First-principles data

CsCl-type ZrPt by EAM (force field) → volume 19.7 Å³/atom; vs expt.: volume 18.13 Å³/atom (diffraction)
Al4Se3S in P3m1 by PBE+D3(BJ) (remark: without LO-TO splitting) → maximum zone-center phonon frequency (no LO-TO splitting) 471 cm-1
Mo4S7Se in P3m1, ε_biax = -1.5% in the (0001) plane, all other strains zero by PBE+D3(BJ) → reciprocal of the direction-averaged inverse hole effective mass 1.079 m_0, strain energy Es 7.520 meV/atom, average in-plane normal stress (+ tensile, − compressive) -4.430 GPa
SrZrO3 (strontium zirconium oxide) in Pnma by PBE0@PBE → theoretical minimum direct band gap 6.408 eV
Hf3SnO8 in P3m1, +0.8% (0001) biaxial strain by LDA → volume 29.2 Å³/atom
GaAlIn2O6 in R3, +1% (0001) biaxial strain by PBEsol → strain along the (0001) plane normal -0.798 %
9R metallic lithium by PBEsol → mass density 0.569 g/cm3, average nearest-neighbour interatomic distance 3.047 angstrom, unit-cell parameter a 3.047 angstrom, unit-cell edge length c 22.69 angstrom, shortest interatomic distance involving Li 3.047 angstrom; vs expt.: a = 3.101, c = 22.765 Å (20 K, diffraction); Li (Im-3m): density 0.53 g/cm³
Al2GaScN4 in Cm by PBEsol → conduction-band effective mass 0.28 m_0
orthorhombic strontium tin oxide in Pnma by HSE06 → theoretical band gap Eg 3.43 eV; vs expt.: band gap 4.0 eV (approximate value)
PtTiS4 in P2/m by vdW-DF-C09 (remark: doubtful: it includes the strain energy of another functional's geometry) → heat of formation -0.98 eV per atom
SnGe7 in R3, +2.4% biaxial strain in the (0001) plane by PET-MAD-S 1.6 (machine-learned potential) → volume 22.9 Å³/atom
Na in Im-3m by r2SCAN+D3(BJ) → elastic modulus C44 6.61 GPa, Poisson's ratio (Hill) 0.335; vs expt.: C44 4.2 GPa (cubic, single crystal, 298 K, adiabatic), Poisson's ratio 0.34 (bcc, 298 K)
Hg2AgN in P4/mmm by SevenNet-0 (machine-learned potential) → heat of formation 0.88 eV per atom
Mn2AuZn in P4/mmm by revTPSS (remark: not the ground state) → magnetization M 1.95 μB per atom
half-Heusler CuMgSb by PBE → volume 20.3 Å³/atom; vs expt.: volume 19.55 Å³/atom (diffraction)
Ga2NbSc in Pmmm by MACE-MPA-0 (machine-learned potential) → heat of formation -0.42 eV per atom